DFT results

- trigonal Ag$_3$Sn$_4$ [P$\bar{3}$m1]: r²SCAN formation energy per atom 0.15 eV atom⁻¹
- monoclinic CdPb$_4$Se$_3$Te$_2$ [Cm]: MACE-MPA-0 (machine-learned potential) Voigt–Reuss–Hill shear modulus 16.07 GPa, Young's modulus (Voigt–Reuss–Hill average) 42.65 GPa, VRH Poisson's ratio 0.327, speed of sound (longitudinal, polycrystalline) 2.848 km/s, transverse wave speed c$_T$ in a polycrystalline solid 1.444 km/s, Debye characteristic temperature from elastic data 153.6 K
- trigonal Li$_2$AgF$_3$ [P$\bar{3}$m1]: EV93 effective mass of electrons 1.17 m_e
- triclinic PdO$_2$F$_5$ [P1], 1.5 GPa: rev-vdW-DF2 electronic DOS in a window of about ±0.2 eV centered on the Fermi energy 0.722 states/eV per atom
- CSe2 [Pa-3]: rVV10 Voigt–Reuss–Hill shear modulus 3.67 GPa, Young's modulus (Voigt–Reuss–Hill average) 9.78 GPa, structural energy difference relative to the Pbcn form -3.13 meV per atom, VRH Poisson's ratio 0.332
- orthorhombic NiFe$_3$O$_6$ [Cmmm], -4.5% [001] uniaxial strain, lateral dimensions fixed: r²SCAN electronic DOS in a window of about ±0.2 eV centered on the Fermi energy 0.230 states/eV per atom, spin polarisation near the Fermi level -35.16 %, maximum site-projected spin moment 3.824 Bohr magnetons, strain energy per atom 22.84 meV per atom, uniaxial tensile stress (negative in compression) -16.23 GPa
- Pt3CuAl4 [Pmmm]: HSE calculated band gap 0.00 eV
- tetragonal Li$_2$O$_8$IBr [I$\bar{4}$m2]: GGA-PBEsol cell volume per atom 13.6 Å3/atom
- hexagonal Ba$_2$CuAgSb$_2$ [P$\bar{6}$m2], uniaxially strained by -2% along [11$\bar{2}$0]: HSE calculated band gap 0.34 eV
- hexagonal K$_2$AgAuTe$_2$ [P$\bar{6}$m2]: MACE-MPA-0 (machine-learned potential) c$_{44}$ 7.08 GPa, VRH Poisson's ratio 0.279, speed of sound (longitudinal, polycrystalline) 2.736 km/s, transverse wave speed c$_T$ in a polycrystalline solid 1.514 km/s, Debye characteristic temperature from elastic data 155.9 K
- orthorhombic ScInAl$_2$N$_4$ [Cmmm], 6 GPa: HSE lattice parameter a 6.088 Å, b-axis lattice constant 8.620 Å, c lattice constant 3.067 Å, mass density 5.566 g/cm^3, average nearest-neighbour interatomic distance 2.144 Å, shortest Al nearest-neighbour distance 2.155 Å
- SrLa4Mg [P4/mmm]: WC lowest optical phonon frequency at Γ (imaginary shown as negative) 42.55 cm-1
- monoclinic YAgSe$_2$ [C2/m], -1.5% isotropic strain within the (100) plane: DFT-LDA calculated smallest valence-to-conduction band gap at the same k-point 1.472 eV
- In3Te4 [R-3m], +1.5% uniaxial strain along [0001]: HSE06+D3(BJ) cell volume per atom 29.3 Å3/atom
- 2H-niobium diselenide, uniaxially strained by -1% along [11$\bar{2}$0]: HSE06+D3(BJ) cell volume per atom 20.5 Å3/atom [measured: unstrained NbSe2 (P63/mmc): volume 21.44 Å³/atom (diffraction)]
- tetragonal ZrTiGe$_2$O$_8$ [I$\bar{4}$], -1.2% isotropic strain within the (001) plane: mBJ (remark: doubtful) effective mass of electrons 6.63 m_e
- orthorhombic MgCd$_2$SeTe$_2$ [Immm]: SevenNet-0 (machine-learned potential) formation energy per atom -0.56 eV atom⁻¹
- rhombohedral Sn$_2$Cd$_2$SeTe$_3$ [R$\bar{3}$m]: GGA-PBEsol formation energy per atom -0.31 eV atom⁻¹
- rhombohedral BaRa$_2$In$_3$Si$_3$H$_3$ [R3]: rMS-RPBEl effective mass of electrons 0.29 m_e
- trigonal Ir$_7$Mn$_2$ [P$\bar{3}$1m]: HSE (remark: not the ground state; doubtful) formation energy per atom -0.15 eV atom⁻¹
- monoclinic In$_5$GaAs$_2$Sb$_4$ [Cm], +1% isotropic strain within the (010) plane: HSE calculated band gap 0.00 eV
- monoclinic InGeS$_3$ [C2/m], 1 GPa: rev-vdW-DF2 cell volume per atom 22.2 Å3/atom
- In3Al3P4As2 [P3m1], +2% biaxial strain in the (0001) plane: PBEsol+D3 reciprocal of the direction-averaged inverse hole effective mass 0.207 m_e
- triclinic C$_{10}$H$_6$Cl$_6$N$_2$O$_2$ [P$\bar{1}$]: HSE06+D3(BJ) calculated band gap 3.65 eV
- tetragonal MgRuCo$_2$C [P4/mmm], -1.5% isotropic strain within the (001) plane: GGA-PBEsol total magnetic moment per atom 0.07 μB per atom
- monoclinic Fe$_2$S$_3$ (iron sesquisulfide) [P2$_1$/m]: GGA-PBEsol mass density 5.136 g/cm^3, average nearest-neighbour interatomic distance 2.196 Å, lattice parameter a 5.596 Å, b-axis lattice constant 3.283 Å, c lattice constant 7.413 Å, interaxial angle β in the conventional cell 99.24 ° [measured: Fe2S3 (cubic): density 4.246 g/cm³]
- Lu2Sc6SbAs7 [Imm2], +1% uniaxial strain along [010]: PET-MAD-S 1.6 (machine-learned potential) strain energy per atom 1.102 meV per atom, uniaxial tensile stress (negative in compression) 1.654 GPa
- monoclinic HfCaNa$_{2}$Te$_{4}$ [No. 10]: PET-MAD-S 1.6+D3(BJ) (machine-learned potential) cell volume per atom 29.5 Å3/atom
- rhombohedral Ta$_6$Pt$_7$ [R$\bar{3}$m]: GGA-PBEsol calculated band gap 0.00 eV
- tetragonal Ca$_2$Au$_4$GaGe$_3$ [P$\bar{4}$m2], 4 GPa: mBEEF cell volume per atom 19.2 Å3/atom
- tetragonal RhCo$_3$Ag$_3$Au [P$\bar{4}$m2]: BEEF-vdW calculated band gap 0.00 eV
- 8H-zinc(II) sulfide, +2.4% isotropic strain within the (11$\bar{2}$0) plane: Stillinger-Weber (force field) cell volume per atom 20.2 Å3/atom [measured: unstrained ZnS (8-layer polytype, P63mc): volume 19.71 Å³/atom (diffraction)]